ReWS2Se2 (P3m1, No. 156) (under 6 GPa pressure) was studied in rev-vdW-DF2, where its density of states within about 0.2 eV of the Fermi level equals 0.406 states/eV per atom.
Within DFT (PBE), L12 AuCu3 (Pm-3m) is found to have a density of states within about 0.2 eV of the Fermi level of 0.273 states/eV per atom.
Within r2SCAN meta-GGA, Ba3Al2Si2 (Immm, No. 71) ((100) in-plane biaxial strain of -3%) is found to have a density of states within about 0.2 eV of the Fermi level of 0.401 states/eV per atom, an energy relative to the unstrained cell of 16.57 meV/atom and a mean in-plane stress, positive in tension of -2.872 GPa.
Within DFT (PBE), Co2PtAl (Pmmm) (+0.8% biaxial strain in the (100) plane) is found to have a density of states within about 0.2 eV of the Fermi level of 1.194 states/eV per atom, a mean Fermi velocity of 2.279 10⁵ m/s, a spin polarisation near the Fermi level of -66.95 % and a largest spin moment on one atom of 1.223 μB.
super-tetragonal BFO was studied in WC (remark: not the ground state), where its density of states within about 0.2 eV of the Fermi level equals 0.301 states/eV per atom, its spin polarisation near the Fermi level equals -29.67 % and its largest spin moment on one atom equals 3.663 μB. In the lab, BiFeO3 (rhombohedrally distorted perovskite, R3c) shows an ordered moment of 4.11 μB (single crystal, for Fe).
Within vdW-DF2, Ag5NiSn2 (Pmm2, No. 25) is found to have a density of states within about 0.2 eV of the Fermi level of 0.415 states/eV per atom.
La2AlGaSe6 (P4/mmm) was studied in DFT-LDA, where its density of states within about 0.2 eV of the Fermi level equals 0.259 states/eV per atom.
Ba2PbSnO6 (P4/mmm, No. 123) ((001) in-plane biaxial strain of -0.5%) was studied in DFT-LDA (remark: doubtful), where its density of states within about 0.2 eV of the Fermi level equals 0.068 states/eV per atom.
rock-salt titanium monocarbide was studied in DFT (PBE), where its density of states within about 0.2 eV of the Fermi level equals 0.150 states/eV per atom and its mean Fermi velocity equals 5.677 10⁵ m/s.
YNi2Si2 (I4/mmm, No. 139) (uniaxial strain ∥ [100]: +1.6%, transverse dimensions constant) was studied in DFT (PBEsol), where its density of states within about 0.2 eV of the Fermi level equals 0.607 states/eV per atom, its energy relative to the unstrained cell equals 2.684 meV/atom and its uniaxial stress, positive in tension equals 3.943 GPa.
silver aluminium telluride (R-3m, No. 166) was studied in DFT (PBE), where its density of states within about 0.2 eV of the Fermi level equals 0.355 states/eV per atom and its mean Fermi velocity equals 5.104 10⁵ m/s.
TaVTe2 (R-3m) was studied in TPSS, where its density of states within about 0.2 eV of the Fermi level equals 1.196 states/eV per atom and its mean Fermi velocity equals 3.230 10⁵ m/s.